Calculated properties

Task: estimate the r²SCAN result for Cu2ZnGeTeS3 (No. 8) (remark: without LO-TO splitting).
Answer: ω_max(Γ) 351 1/cm

Q: What does r²SCAN give for SmZrF7 (No. 14) (remark: without LO-TO splitting)?
A: The ω_max(Γ) is 633 1/cm.

Task: estimate the r²SCAN result for Hf2ZrC3 (No. 164) (remark: without LO-TO splitting).
Answer: ω_max(Γ) 669 1/cm

Task: estimate the r²SCAN result for K3NaRu2O8 (No. 15) (remark: without LO-TO splitting).
Answer: ω_max(Γ) 877 1/cm

Q: What does r2SCAN+rVV10 give for Ba3GaS4Br (No. 62) (remark: without LO-TO splitting)?
A: The ω_max(Γ) is 390 1/cm.

When YF3 (Pnma) is measured, the highest zone-centre phonon is 514 cm⁻¹ (295 K, polarized Raman).
Task: estimate the r²SCAN result for yttrium trifluoride (No. 194) (remark: has imaginary modes; without LO-TO splitting).
Answer: ω_max(Γ) 492 1/cm

Q: What does r²SCAN give for Sr2BiIn3O8 (No. 160) (remark: without LO-TO splitting)?
A: The ω_max(Γ) is 589 1/cm.

Task: estimate the r²SCAN result for Lu2Cu(SO4)2(TeO3)2 (No. 2) (remark: without LO-TO splitting).
Answer: ω_max(Γ) 1178 1/cm

Task: estimate the r²SCAN result for thallium indium disulfide (No. 166) (remark: without LO-TO splitting).
Answer: ω_max(Γ) 280 1/cm

Q: What does r²SCAN give for Sc4As3Te (No. 65) (remark: without LO-TO splitting)?
A: The ω_max(Γ) is 280 1/cm.

Q: What does r2SCAN+U+rVV10 give for Cr3O8 (No. 12) (remark: has imaginary modes; without LO-TO splitting)?
A: The ω_max(Γ) is 1065 1/cm.

Experiment gives Ga2O3 (orthorhombic kappa (epsilon), Pna21) a highest zone-centre phonon of 782.3 cm⁻¹ (film, 293 K, polarized micro-Raman).
Q: What does r²SCAN give for κ-gallia (No. 33) (remark: without LO-TO splitting)?
A: The ω_max(Γ) is 776 1/cm.

Q: What does r²SCAN give for CaTe2O5 (No. 60) (remark: without LO-TO splitting)?
A: The ω_max(Γ) is 813 1/cm.

Task: estimate the r²SCAN result for Ba2(O2)F6 (No. 2) (remark: without LO-TO splitting).
Answer: ω_max(Γ) 1730 1/cm

Q: What does r²SCAN give for SrGe7P12 (R-3) (remark: without LO-TO splitting)?
A: The ω_max(Γ) is 439 1/cm.

Task: estimate the r²SCAN result for LaMgIrO6 (No. 149) (remark: has imaginary modes; without LO-TO splitting).
Answer: ω_max(Γ) 759 1/cm

Q: What does r2SCAN+rVV10 give for RbCu2Br3 (No. 63) (remark: without LO-TO splitting)?
A: The ω_max(Γ) is 217 1/cm.

Q: What does r2SCAN+U give for Ba2MnNbO6 (No. 15) (remark: without LO-TO splitting)?
A: The ω_max(Γ) is 772 1/cm.

Task: estimate the r²SCAN result for BaRh2P2 (No. 139) (remark: without LO-TO splitting).
Answer: ω_max(Γ) 376 1/cm

Q: What does r2SCAN+rVV10 give for Ge2TeSe (No. 160) (remark: without LO-TO splitting)?
A: The ω_max(Γ) is 219 1/cm.

Task: estimate the r²SCAN result for CaTiGe2O7 (C2) (remark: without LO-TO splitting).
Answer: ω_max(Γ) 877 1/cm

Q: What does r²SCAN give for potassium lutetium double phosphate (No. 11) (remark: without LO-TO splitting)?
A: The ω_max(Γ) is 1132 1/cm.

Q: What does r²SCAN give for CaPtP2O7 (No. 74) (remark: without LO-TO splitting)?
A: The ω_max(Γ) is 1249 1/cm.

Q: What does r2SCAN+U give for Li2CrVO4 (C2/m) (remark: without LO-TO splitting)?
A: The ω_max(Γ) is 596 1/cm.

Task: estimate the r2SCAN+U result for CaFeF4 (No. 140) (remark: has imaginary modes; without LO-TO splitting).
Answer: ω_max(Γ) 467 1/cm

Task: estimate the r2SCAN+rVV10 result for CsPbPS4 (No. 62) (remark: has imaginary modes; without LO-TO splitting).
Answer: ω_max(Γ) 571 1/cm

Q: What does r2SCAN+U+rVV10 give for Fr3Mn2I8 (R-3m) (remark: has imaginary modes; without LO-TO splitting)?
A: The ω_max(Γ) is 222 1/cm.

Q: What does PBEsol+U give for AuCrS2 (No. 166) (remark: without LO-TO splitting)?
A: The ω_max(Γ) is 433 1/cm.

Task: estimate the r2SCAN+U result for RbVF3 (No. 221) (remark: without LO-TO splitting).
Answer: ω_max(Γ) 436 1/cm

Q: What does r2SCAN+U give for Ca3V2Si3O12 (P-1) (remark: without LO-TO splitting)?
A: The ω_max(Γ) is 999 1/cm.

In experiments on Nb2O5 (H, P2/m), the highest zone-centre phonon is 995 cm⁻¹ (298 K).
Task: estimate the r²SCAN result for niobia (No. 5) (remark: has imaginary modes; without LO-TO splitting).
Answer: ω_max(Γ) 759 1/cm

Q: What does r2SCAN+rVV10 give for TlSe-type InGaTe2 (I4/mcm) (remark: has imaginary modes; without LO-TO splitting)?
A: The ω_max(Γ) is 227 1/cm.